Simulation summary

compound  symmetry  system  method  remark  E<sub>vac</sub> − E<sub>F</sub> [eV]  lab value
Li4SrN2  I41/amd  (110) surface, 6.7 Å film  vdW-DF-cx  -  3.15  -
ordered W<sub>0.8</sub>Mo<sub>0.2</sub> (100) surface  C2/m  12.9 Å film  DFT (PBEsol)  -  4.44  -
NbN  -  film with its surfaces parallel to the (10-10) planes, about 8 Å thick  DFT (PBE)  -  3.63  -
TiMoN<sub>2</sub> (10-10) surface  P-3m1  4.9 Å film  DFT (PBEsol)  -  4.38  -
MnP-type PtGe (001) surface  Pnma  12.1 Å film  DFT-LDA  -  4.84  -
W<sub>3</sub>Ge<sub>2</sub>Si<sub>4</sub> (010) surface  Fmm2  6.9 Å film  DFT (PBE)  -  4.34  -
Fe2Si  I4/mmm  (001) surface, 17.6 Å film  r2SCAN meta-GGA  doubtful  4.52  -
Hf<sub>3</sub>SSe<sub>3</sub>Te<sub>2</sub>  Cm  freestanding sheet, 1 layer  rev-vdW-DF2  -  5.01  -
Mo4GaS8  F-43m  (001) surface, 4.8 Å film  DFT (PBEsol)  -  4.80  -
L12 Fe<sub>3</sub>Ga (111) surface  -  8.3 Å film  DFT (PBE)  -  4.81  -
CoFe  Cmmm  (010) surface, 6.0 Å film  DFT (PBEsol)  -  5.00  -
Hf<sub>2</sub>ZrSe<sub>3</sub>Te<sub>3</sub>  Cm  freestanding sheet, 1 layer  PBE+D3(BJ)  -  4.87  -
hexagonal close-packed Pd (0001) surface  -  4.6 Å film  r2SCAN meta-GGA  -  5.21  Pd (Fm-3m): work function 4.99 eV (value at 0 K, vacuum thermionic emission)
SnGe<sub>4</sub>C (11-20) surface  P3m1  5.8 Å film  PW91  doubtful  4.27  -
NiSi  -  film with its surfaces parallel to the (001) planes, about 11 Å thick  revPBE  -  4.32  -
ZrPtSi (110) surface  F-43m  6.4 Å film  DFT (PBEsol)  -  3.97  -
C  -  Li substituting for C in a sheet, 2.08% Li  DFT (PBE)  doubtful  4.42  -
rock-salt InN  Fm-3m  (001) surface, 20.9 Å film  DFT (PBEsol)  -  4.33  -
TaNbTe<sub>2</sub>Se<sub>2</sub>  -  freestanding sheet  DFT (PBEsol)  -  5.29  -
WMoN2  Imm2  (100) surface, 7.2 Å film  DFT-LDA  -  4.49  -
WSi<sub>2</sub>  -  film with its surfaces parallel to the (110) planes, about 11 Å thick  DFT (PBEsol)  -  4.39  -
Ta2NbGe6  C222  (001) surface, 6.8 Å film  r2SCAN meta-GGA  -  4.42  -
V2F3Br3  -  sheet  r2SCAN+rVV10  doubtful  6.12  -
tetragonal Zr<sub>2</sub>Fe (101) surface  -  10.4 Å film  DFT-LDA  -  4.01  -
NbSSe  Pm  freestanding sheet, 2 layers  PBE+D3(BJ)  -  5.82  -
rock-salt AlAs  Fm-3m  (001) surface, 13.1 Å film  r2SCAN meta-GGA  -  4.83  -
Ti<sub>2</sub>MoAl (110) surface  Fm-3m  4.4 Å film  DFT (PBEsol)  -  4.27  -
MnNiAs  F-43m  (110) surface, 8.0 Å film  DFT-LDA  -  4.44  -
TaNbRu2  P4/mmm  (110) surface, 10.7 Å film  DFT (PBEsol)  -  4.63  -
1T-TiTe<sub>2</sub>  -  freestanding sheet, 2 layers  PBE+D3(BJ)  -  4.82  TiTe2 (1T-CdI2 type, P-3m1): work function 5.5 eV ((001) face, very-low-energy electron diffraction)
Sr<sub>4</sub>As<sub>2</sub>O  -  film with its surfaces parallel to the (100) planes, about 7 Å thick (on the ordered crystal's own axes), with Pb for the outermost Sr  DFT-LDA  -  3.59  -
Ti2BC  P21/m  (010) surface, 9.1 Å film  DFT (PBEsol)  -  3.90  -